First-principles data

DFT-r2SCAN gives Ba4ZnCd in Cmmm an a of 5.974 Å, a cell parameter along the b axis of 15.39 Å, a cell length c of 5.974 Å, a crystal density of 4.397 g cm⁻³, an average nearest-neighbour interatomic distance of 3.569 Å and a shortest Ba nearest-neighbour distance of 3.568 Å.

DFT-PBEsol gives Co1 Mo2 Rh1 in Pmmm, no. 47 (+3.6% [001] uniaxial strain) a theoretical band gap of 0.00 eV.

DFT-PBEsol predicts that Al4 As1 Ga1 In1 N5 in Cm, no. 8 has a bulk modulus K of 147 GPa.

rVV10 gives P3 S2 Sb1 Se4 in Cm, no. 8 (remark: doubtful: the gap is so narrow that the bands may be inverted) an electron effective mass of 0.25 m_e.

DFT-PBEsol gives Mo2Al2C in P63/mmc a DOS within ~0.2 eV of EF of 0.369 states/eV per atom, a Voigt–Reuss–Hill shear modulus of 60.06 GPa, a Young's modulus E in the Hill approximation of 159.4 GPa, a c11 of 248.9 GPa, a c12 of 50.83 GPa and a c13 of 119.3 GPa.

DFT-PBEsol predicts that tetragonal silicon(IV) sulfide (+1.6% (100) biaxial strain) has an energy relative to the unstrained structure of 2.390 meV per atom and an average in-plane stress (σxx + σyy)/2 (tensile > 0) of 1.077 GPa.

DFT-PBEsol predicts that Hg1 Mg6 Se3 Te4 in R3m, no. 160 has a volume of 30.4 Å^3/atom.

DFT-r2SCAN predicts that Al2 Cu1 in C2/m, no. 12 has a volume of 14.3 Å^3/atom. Experiment gives Al2 Cu1 (I4/mcm) a volume of 14.96 Å³/atom (diffraction).

DFT-PBEsol predicts that Ba1 Mg1 Sn2 Te4 in P2/m, no. 10 (remark: without LO-TO splitting) has a highest Γ-point phonon frequency of 153 1/cm.

r²SCAN+SOC gives F6 Os1 Rb1 in R-3, no. 148 (same cell size and shape as KOsF6) a largest local spin magnetic moment μ_spin of 2.214 μ_B and a largest orbital moment magnitude on any atom of 0.098 μ_B.

DFT-r2SCAN gives Ga4 In1 Rh1 Y1 in P4/mmm, no. 123 a volume of 18.9 Å^3/atom.

PET-OMat-S (machine-learned potential) predicts that Ta2Ni2Sn in Cmmm has an E_form of -0.16 eV atom⁻¹.

PET-OMat-S (machine-learned potential) predicts that NbPd2P2 in P-3m1 has a bulk modulus K of 158 GPa.

DFT-PBEsol predicts that Y2LaSi6 in P6/mmm (remark: without LO-TO splitting) has a highest Γ-point phonon frequency of 451 1/cm.

HISS gives Hf1 O8 Ti1 Zr2 in Pm, no. 6 (at 1.5 GPa) a theoretical smallest direct gap of 6.195 eV.

HSEsol predicts that Ba1 La2 O4 in Cmcm, no. 63 has a theoretical smallest direct gap of 3.955 eV.